Simulation summary

1. SiAsSe₃ in R-3, rhombohedral: diffusion Monte Carlo on cohesion (with LDA's fixed nodes, against r²SCAN+rVV10) DMC correction to E_coh -0.18 eV atom⁻¹
2. Zn₂SeS in P-4m2, tetragonal: G0W0@r²SCAN, before the exciton calculated Eg (G0W0, no excitonic correction) 3.00 eV
3. Nd10In3Te3 in P-62m, (10-11) surface: DFT (r2SCAN) γ_surf 0.83 J/m^2
4. (110) tetragonal silver indium sulfide surface: r²SCAN+rVV10 γ_surf 0.56 J/m^2
5. chalcopyrite magnesium germanium phosphide: DFT (r2SCAN) relative total energy ΔE in the α-NaFeO₂ structure 296 meV per atom
6. pyrochlore Tb₂Zr₂O₇: DFT (r2SCAN) D_calc 7.01 g/cm^3, decomposition energy (negative if stable) 40 meV per atom
7. RbKS (rubidium potassium sulfide) in Pnma, orthorhombic, (102) face: DFT (r2SCAN) γ_surf 0.33 J/m^2
8. Sc2Rh3Au3 in Pmmm: DFT (r2SCAN) cell volume per atom 16.1 A^3/atom
9. monoclinic copper germanium sulfide: hybrid DFT (HSE06) calculated energy band gap 1.24 eV [experimental value: band gap 1.59 eV (exciton photoluminescence)]
10. LiCa₃RuO₆ (lithium calcium ruthenium oxide) in R-3c, rhombohedral: hybrid DFT (HSE06) calculated minimum direct band gap 2.85 eV
11. chromium(II) orthosilicate in Fddd, orthorhombic, transition: Néel: HSE06 fit to orders mean-field Néel temperature T_N from HSE06 energy mapping 753 K, HSE06 Weiss constant from a fit to ordered spin states -787 K, magnon bandwidth from HSE06 energy mapping 50 meV, spin-wave speed c from a spin model fitted to HSE06 energies of magnetic orderings 17.5 km s⁻¹
12. Al2GeO5 in Pnnm: DFT (r2SCAN) cell volume per atom 11.3 A^3/atom
13. HfZrCo₄B₄ (hafnium zirconium cobalt boride) in P4/mmm, tetragonal: DFT (r2SCAN) bulk modulus 252 GPa
14. ZnAl₄As₄Se in R3m, rhombohedral: the RPA on the bulk modulus (on r²SCAN's orbitals) B_RPA 72.3 GPa
15. Ti-Nb-Al compound Ti₂NbAl₅ in I4/mmm, tetragonal: r²SCAN+DMFT at 600 K with a fixed double counting, paramagnetic DMFT spectral gap in the paramagnetic state 0.0 eV, DMFT mass renormalization 1.15, DMFT instantaneous local magnetic moment 1.677 μ_B
16. Cu₃Nb₂O₈ (copper niobium oxide) in P-1, triclinic, double counting: following, bands: pbesol, kelvin: 600: PBEsol+DMFT at 600 K with no U on the anions, paramagnetic DMFT spectral gap in the paramagnetic state 1.5 eV, largest long-lived local moment along one axis in paramagnetic DMFT 0.77 μ_B, highest DMFT-calculated instantaneous local moment along the quantization axis 0.905 μ_B [experimental value: Cu3Nb2O8 (P-1): band gap 2.5 eV (film, 145 nm, 295 K, UV-vis absorption edge)]